Q: What does LDA give for Nb2TaTiN4 (space group P3m1)?
A: The density of states within about 0.2 eV of the Fermi level is 0.268 states/eV per atom.

Task: estimate the LDA result for BaHI (space group P4/nmm) (+2.25% shear strain between [100] and [001]).
Answer: mean electron effective mass 0.45 electron masses

Q: What does PBE give for Pd?
A: The volume is 15.3 Å³ per atom.
Experiment gives it a volume of 14.75 Å³/atom (diffraction).

Task: estimate the PBE result for Ti3B2Si (space group P6_3/mmc) (-0.8% biaxial strain in the (0001) plane).
Answer: lattice constant a 3.123 Å, lattice constant c 18.54 Å, density 4.100 g/cm³, mean distance to the nearest neighbour 2.293 Å, shortest distance from Si to its first shell of neighbours 2.707 Å and longest distance from Si to its first shell of neighbours 2.707 Å

Task: estimate the r²SCANh result for Sn2SSe (space group Pmn2_1).
Answer: computed band gap 1.37 eV

Q: What does PBEsol give for SnSiC2 (space group P3m1)?
A: The transverse speed of sound in a polycrystal is 4.628 km/s and the elastic Debye temperature is 647.3 K.

Task: estimate the optB86b-vdW result for MoZrHf2N4 (space group P2/m) (remark: doubtful: it includes the strain energy of another functional's geometry).
Answer: formation energy -1.61 eV per atom

Q: What does PBE give for InP (space group R-3m)?
A: The elastic constant C33 is 128.8 GPa, the elastic constant C44 is 24.92 GPa, the Poisson's ratio (Hill average) is 0.258, the Vickers hardness (empirical estimate) is 4.511 GPa, the longitudinal speed of sound in a polycrystal is 4.494 km/s and the transverse speed of sound in a polycrystal is 2.566 km/s.
As measured, InP (F-43m) has a longitudinal speed of sound of 5.13 km/s. As measured, InP (cubic, F-43m) has a Knoop hardness of 535 kgf/mm² (298 K). As measured, InP (zincblende, F-43m) has a Poisson's ratio of 0.369 (300 K, stress and strain within {111} plane; derived from measured elastic constants, ultrasonic wave velocity) and a transverse speed of sound of 3.103 km/s (300 K, one of two shear modes).

Task: estimate the WC result for TiPtN2 (space group R-3m) (at 15 GPa).
Answer: computed band gap 0.00 eV

Task: estimate the LDA result for InZn2LiS4 (space group I-42m) (at 0.5 GPa).
Answer: mean electron effective mass 0.22 electron masses

Task: estimate the PET-MAD-S 1.6 (machine-learned potential) result for Hf3W4Si5 (space group Cm).
Answer: formation energy -0.06 eV per atom

Q: What does PBEsol give for GaP (space group R-3m) (+0.5% biaxial strain in the (11-20) plane)?
A: The lowest optical phonon at the zone centre (negative if imaginary) is 70.29 cm⁻¹.

Task: estimate the GW (G₀W₀@PBE) result for BiLi3 (space group P6_3/mmc) (+2.4% uniaxial strain along [11-20], other dimensions held).
Answer: computed band gap 0.80 eV
In experiments on unstrained BiLi3 (Fm-3m), the band gap is 0.7 eV (thermal gap).

Task: estimate the RPBE result for columbite TiO2.
Answer: computed smallest direct gap 2.767 eV
Experiment gives TiO2 (anatase, I41/amd) a smallest direct gap of 3.98 eV (experiment quoted from earlier work).

Task: estimate the PBE result for NiCu (space group P-6m2) (at 5 GPa) (remark: doubtful).
Answer: net magnetic moment 0.06 μB per atom

Q: What does PBEsol give for Cd4HgS5 (space group R3m)?
A: The lowest optical phonon at the zone centre (negative if imaginary) is 22.71 cm⁻¹.

Task: estimate the PBEsol result for Ti2Zr2HfN5 (space group Immm) (+1% biaxial strain in the (001) plane).
Answer: volume 10.9 Å³ per atom

Q: What does revTPSS give for SnGeSi2O8 (space group P3)?
A: The hole mass (harmonic mean over directions) is 2.522 m_e.

Q: What does r2SCAN give for PdIrFe2 (space group P4/mmm)?
A: The largest spin moment on one atom is 3.256 μB.

Task: estimate the rSCAN result for AlBiLa2O6 (space group P4/mmm).
Answer: computed band gap 0.00 eV

Task: estimate the PBEsol result for alpha-WP2.
Answer: volume 14.5 Å³ per atom
In the lab, it shows a volume of 14.60 Å³/atom (diffraction).

Q: What does r2SCAN give for TaAgS3 (space group R3c)?
A: The formation energy is -0.72 eV per atom.

Q: What does PBEsol give for Fe3Mn (space group P4/mmm)?
A: The net magnetic moment is 1.78 μB per atom.

Q: What does PBE give for NbYO4 (space group P-4m2) (at 12 GPa) (remark: doubtful)?
A: The mean electron effective mass is 0.61 electron masses.

Q: What does PBE give for HfZrGeSiO8 (space group I-4) (+1.5% uniaxial strain along [100])?
A: The volume is 10.4 Å³ per atom.

Q: What does PBEsol give for Ruddlesden–Popper FeSr2O3F (remark: doubtful)?
A: The density of states within about 0.4 eV of the Fermi level is 0.260 states/eV per atom and the spin polarisation near the Fermi level is -61.86 %.

Task: estimate the LDA result for Ni7CuC2 (space group P4/mmm).
Answer: net magnetic moment 0.15 μB per atom

Task: estimate the PBEsol result for NbBiLi2O6 (space group R-3) (at 2 GPa).
Answer: computed smallest direct gap 1.611 eV

Task: estimate the PBE result for ZnGaInO4 (space group R3m) (-1.5% uniaxial strain along [0001]).
Answer: mean electron effective mass 0.20 electron masses
Experimentally, unstrained ZnGaInO4 (amorphous) has an electron mass of 0.34 m_e.

Task: estimate the LDA result for HgTe (space group F-43m) (+0.8% uniaxial strain along [110]).
Answer: energy relative to the unstrained cell 0.263 meV/atom and uniaxial stress, positive in tension 0.309 GPa

Q: What does PBE give for Al3FeY10 (space group P6_3/mmc)?
A: The net magnetic moment is 0.00 μB per atom.

Task: estimate the PBEsol result for Hf2N2Se (space group P-3m1).
Answer: volume 14.6 Å³ per atom